We ran DFT-r2SCAN on Pb8SeTe7 (space group C2/m) (remark: doubtful: it includes the strain energy of another functional's geometry) and found that its formation energy is -0.54 eV/atom.
When rock-salt zirconium mononitride (space group Fm-3m, #225) is calculated with DFT-PBE, the elastic constant C44 is 123.0 GPa, the Poisson's ratio (Hill average) is 0.245, the longitudinal speed of sound in a polycrystal is 7.955 km/s, the transverse speed of sound in a polycrystal is 4.623 km/s and the elastic Debye temperature is 666.2 K. When it is measured, the C44 is 138 GPa (295 K, neutron scattering), the Poisson's ratio is 0.26 and the Debye temperature is 515 K (calorimetric).
When cubic titanium monoboride (lattice fixed to that of TiC) is calculated with DFT-PBEsol, the density of states within about 0.2 eV of the Fermi level is 0.517 states/eV per atom, the mean Fermi velocity is 6.327 10⁵ m/s, the shear modulus (Hill average) is 113.2 GPa, the Young's modulus (Hill average) is 301.5 GPa, the elastic constant C11 is 697.5 GPa and the elastic constant C12 is 98.90 GPa. When unstrained TiB (Pnma) is measured, the Young's modulus is 371 GPa.
We ran DFT-r2SCAN on CrN3TaW (space group P3m1, #156) and found that its lattice constant a is 2.886 Å, its lattice constant c is 8.440 Å, its density is 12.52 g/cm³ and its mean distance to the nearest neighbour is 2.121 Å.
When ordered Sc0.5In0.5N (space group Pmn21, #31) (ε = +2.4% along [001], all other strain components zero) is calculated with DFT-PBEsol, the electron effective mass is 0.33 m_e.
We ran DFT-PBE on C6Ta5Zr (space group P-3m1, #164) (under biaxial strain of -3% in the (0001) plane) and found that its strain normal to the (0001) plane is 2.180 %.
We ran WC on As2BaCuRu (space group I-4m2, #119) and found that its density of states within about 0.2 eV of the Fermi level is 0.715 states/eV per atom.
We ran DFT-PBEsol on S4SnTi (space group Pc, #7) (under biaxial strain of +1.2% in the (001) plane) and found that its longest distance from Ti to its first shell of neighbours is 2.745 Å and its strain normal to the (001) plane is -0.911 %.
We ran DFT (LDA) on C3GeSn4 (space group P63mc, #186) and found that its computed band gap is 0.00 eV.
When NaCrO2 (space group C2/m) (-4.5% biaxial strain in the (001) plane) is calculated with DFT (LDA), the largest spin moment on one atom is 2.745 μB.
When tantalum tetratelluride (space group P4/mcc, #124) is calculated with LAK (remark: doubtful: it includes the strain energy of another functional's geometry), the formation energy is -0.16 eV/atom.
We ran DFT-PBEsol on Ba2HfTaO6 (space group P4/mmm) (-3.6% uniaxial strain along [001]) (remark: doubtful: the k-mesh, or the interpolation on it, may be too coarse) and found that its density of states within about 0.2 eV of the Fermi level is 0.191 states/eV per atom.
We ran DFT-PBE on N6Nb3TaV2 (space group P3m1, #156) (under biaxial strain of +1.5% in the (0001) plane) and found that its volume is 10.5 Å³/atom.
We ran PET-OMat-S (machine-learned potential) on GeN8Si4Sn (space group Pm, #6) (under biaxial strain of -1% in the (001) plane) and found that its volume is 11.7 Å³/atom.
We ran DFT-PBEsol on L12 zirconium trialuminide and found that its volume is 16.9 Å³/atom. Measurements on ZrAl3 (I4/mmm) find a volume of 17.28 Å³/atom (diffraction).
We ran vdW-DF2 on PPb2S6Sc (space group Fm-3m, #225) (at 4 GPa) and found that its volume is 22.6 Å³/atom.